Calculated properties

PBE run on EuB6 [Pm-3m] finished: magnetization M = 0.00 μ_B/atom; vs experiment: saturation moment per atom = 1 μB (cubic hexaboride)
r2SCAN run on monoclinic cesium copper trichloride (CsCuCl3) [#15] finished: largest atom-resolved magnetic moment = 0.58 μB, magnetization = 0.00 T, energy of the lowest non-ferromagnetic order relative to the ferromagnetic state = -2 meV per magnetic atom; vs experiment: CsCuCl3 (P6122): ordered moment = 0.58 μB (for Cu, at 4.2 K, by neutron diffraction, on a single crystal)
r2SCAN+rVV10 run on post-perovskite CaPtO3 finished: density = 8.32 g/cm^3, ΔE vs. competing phases = -36 meV per atom, energy of cohesion = 5.23 eV per atom
PBE run on orthorhombic RbFe2SbTe2 [#63] finished: largest atom-resolved magnetic moment = 2.36 μB, magnetization = 0.00 T, absolute spin polarisation at the Fermi level = 0.0 %, energy of the lowest non-ferromagnetic order relative to the ferromagnetic state = -132 meV per magnetic atom